{"compound": "YNbN2", "space_group": "Pnma", "system": "(112) surface", "method": "r²SCAN", "WF [eV]": 3.6}
{"compound": "Nd2ZnSi3", "space_group": "P6/mmm, hexagonal", "method": "r²SCAN", "density ρ [g cm⁻³]": 5.90, "signed distance to the hull of all other phases (positive above) [meV per atom]": 18, "D(E_F) [per eV per atom]": 0.24}
{"compound": "Rb6Si10O23", "space_group": "Amm2, orthorhombic", "method": "HSE06", "theoretical energy band gap [eV]": 6.3}
{"compound": "LaIr2Al9", "space_group": "I4_1/amd, tetragonal", "system": "(101) surface", "method": "r²SCAN", "surface energy [J/m2]": 1.1}
{"compound": "CaZrSi2O7", "space_group": "C2", "method": "r2SCAN+rVV10", "volume per atom [Å3/atom]": 12, "measured": "volume = 12.38 Å³/atom (diffraction)"}
{"compound": "Sc3Fe2Si3", "space_group": "Cmcm", "method": "r²SCAN", "density ρ [g cm⁻³]": 4.29, "signed distance to the hull of all other phases (positive above) [meV per atom]": 4, "E_coh [eV atom⁻¹]": 5.10, "D(E_F) [per eV per atom]": 0.35}
{"compound": "Ta3W", "space_group": "Immm, orthorhombic", "system": "(001) surface", "method": "r²SCAN", "surface energy [J/m2]": 2.9}
{"compound": "BaBi3", "space_group": "C2/m, monoclinic", "system": "(22-1) surface", "method": "r²SCAN", "remark": "perhaps lowered by a distortion", "surface energy [J/m2]": 0.3}